Simulation summary

Formula, Space group, System, Functional, V/N [A^3/atom], measured
orthorhombic SnHfSi2O8, Imm2, -, PBEsol, 10.1, -
TaVSe5, Pm, -, PET-OMat-S+D3(BJ) (machine-learned potential), 27.4, -
TiWCu2, P4mm, -, r2SCAN, 13.9, -
hexagonal Sc3AlN4, P-6m2, -, MACE-MPA-0 (machine-learned potential), 12.6, -
CoPd2Au2Cu, Pm, -1% biaxial strain in the (001) plane, EAM (force field), 14.4, -
rhombohedral NiPt, R-3m, -, PBE, 13.6, -
monoclinic Ti4PtZn, C2/m, -, PBEsol, 15.6, -
halite (NaCl), -, "ε_[001] = +1%, uniaxial", revPBE, 24.6, "unstrained NaCl (Fm-3m): volume = 22.42 Å³/atom (295 K, diffraction)"
monoclinic Ti3ZrSi8, Cm, -, PBEsol, 14.6, -
zinc-blende CdTe, F-43m, -, Stillinger-Weber (force field), 34.4, volume = 34.01 Å³/atom (diffraction)
tetragonal BaSrTi2O6, P4/mmm, "ε_[100] = -1.2%, uniaxial", PBEsol, 12.1, -
ZrNb2PdSi4, Pm, -, PET-OMAD-S (machine-learned potential), 15.5, -
MgCo6Ge3Si3, P-6m2, +1.2% biaxial strain in the (0001) plane, PET-OMat-S (machine-learned potential), 12.8, -
tetragonal Pb2NbZrO6, P4/mmm, biaxially strained by -4.5% in the (001) plane, PET-MAD-S 1.6 (machine-learned potential), 13.0, -
trigonal GaAlNAs, P3m1, -, MACE-MPA-0 (machine-learned potential), 16.2, -
hexagonal Sn3Hf3P5N3, P-6, -, r2SCAN, 23.4, -